DFT results

With r²SCAN+D3(BJ), we obtain for Hf3S3Se2Te [Cm] a calculated band gap of 0.3 eV.
Calculations on Fe4GaZn [P-1] with HSEsol yield a calculated band gap of 0.0 eV.
Calculations on PtAuIn2 [P-3m1] with OFR2 yield a calculated band gap of 0.0 eV.
With LDA, we obtain for HgTe [F-43m] (at 6 GPa) a calculated band gap of 0.0 eV. As measured, HgTe (F-43m) at ambient pressure has a band gap of 0 eV (a semimetal, at an unstated temperature).
With MS1, we obtain for chalcopyrite MgGeP2 a calculated band gap of 2.0 eV. As measured, MgGeP2 (sphalerite, F-43m) has a band gap of 2.0 eV.
Calculations on famatinite In0.25Ga0.75As (pressure: 3 GPa) with HSE06 yield a calculated band gap of 1.2 eV. Measurements on In0.25Ga0.75As (alloy, F-43m) find a band gap of 1.18 eV (film, strained on GaAs, optical measurement).
With HSE06, we obtain for MgLaCuP2 [P3m1] a calculated band gap of 1.1 eV.
Calculations on Nb2O5 [C2/m] with BLYP (remark: doubtful: a label or description may not fit the structure that was computed) yield a calculated band gap of 2.4 eV. In the lab, Nb2O5 (amorphous) shows a band gap of 3.4 eV.
With r²SCAN+SOC, we obtain for Pt2CoAl3 [P4/mmm] (+1.5% strain along the [110] axis, no transverse cell relaxation) a calculated band gap of 0.0 eV.
With HSE06, we obtain for InGaAl4N3P3 [Cm] a calculated band gap of 1.1 eV.
With r²SCAN, we obtain for YSc2InN4 [I4/mmm] (+2% strain along the [110] axis, no transverse cell relaxation) a calculated band gap of 1.0 eV.
Calculations on CaIrRuGe2 [I-4m2] with HISS+SOC yield a calculated band gap of 0.0 eV.